{"compound": "As₅Ta₃", "space_group": "Pmmm", "method": "PBEsol", "D(E) averaged from about 0.2 eV below to about 0.2 eV above E_F [states/eV per atom]": 0.548}
{"compound": "Ti2PdAu", "space_group": "Pmm2", "method": "PBEsol", "D(E) averaged from about 0.2 eV below to about 0.2 eV above E_F [states/eV per atom]": 1.136, "average v_F [10⁵ m/s]": 2.641}
{"compound": "O₆Pb₂TaTi", "space_group": "P4/mmm", "system": "uniaxially strained by -1% along [100]", "method": "TPSS", "D(E) averaged from about 0.2 eV below to about 0.2 eV above E_F [states/eV per atom]": 0.286, "spin polarisation near the Fermi level [%]": 24.70}
{"compound": "Cu2FeGeS4", "space_group": "I-42m", "method": "PBE", "D(E) averaged from about 0.2 eV below to about 0.2 eV above E_F [states/eV per atom]": 0.270, "spin polarisation near the Fermi level [%]": -39.72, "largest atomic spin magnetic moment [μB]": 2.888, "observed": "ordered moment 3.5 μB (for Fe, 4.2 K, powder neutron diffraction)"}